DFT results

compound	space group	case	measured	functional	remark	result
Ti3NbN4	P4/mmm	+1.2% uniaxial strain along [110]	-	PBE	-	average strain perpendicular to the loading direction -0.206 %
Al1 B3 P3 Sb1	No. 38	-	-	PET-MAD-S 1.6 (machine-learned potential)	-	formation energy 0.1 eV/atom
As3 La1 O8	No. 8	-	-	PBEsol	doubtful	direction-averaged hole mass mh (harmonic mean) 3.485 m_0
Cu1 Pt1	No. 221	-	-	r2SCAN	-	electronic DOS in a window of about ±0.2 eV centered on the Fermi energy 0.986 states/eV per atom; average Fermi velocity 3.325 10⁵ m/s
beta-lead dioxide	No. 136	-	-	r2SCAN+D3(BJ)	-	c44 49.02 GPa; νH 0.351
Tl	Fm-3m	-	-	LDA	-	electronic DOS in a window of about ±0.2 eV centered on the Fermi energy 0.515 states/eV per atom; average Fermi velocity 12.03 10⁵ m/s
ordered HgSe₀.₅Te₀.₅	No. 115	-	-	PET-OMAD-S (machine-learned potential)	-	volume 32 Å³ per atom
rock-salt InN	Fm-3m	started as rocksalt	InN (P63mc): volume = 15.39 Å³/atom (diffraction)	PET-OMAD-S (machine-learned potential)	-	volume 13 Å³ per atom
Mn2GaB2	Cmmm	-	-	PBE	-	volume 9 Å³ per atom
Mo1 S4 Ta1	No. 187	+1% equibiaxial strain in (0001)	-	r2SCAN+D3(BJ)-ATM	-	calculated E_gap 0.0 eV
CaTi2O4	Cmcm	-1.6% uniaxial strain along [010]	-	GFN1-xTB (tight binding)	-	electronic DOS in a window of about ±0.4 eV centered on the Fermi energy 0.711 states/eV per atom; strain energy 1.682 meV atom⁻¹; uniaxial tensile stress (negative in compression) -5.409 GPa
wurtzite gallium nitride	No. 186	-	volume = 11.52 Å³/atom (diffraction)	GFN1-xTB (tight binding)	-	volume 13 Å³ per atom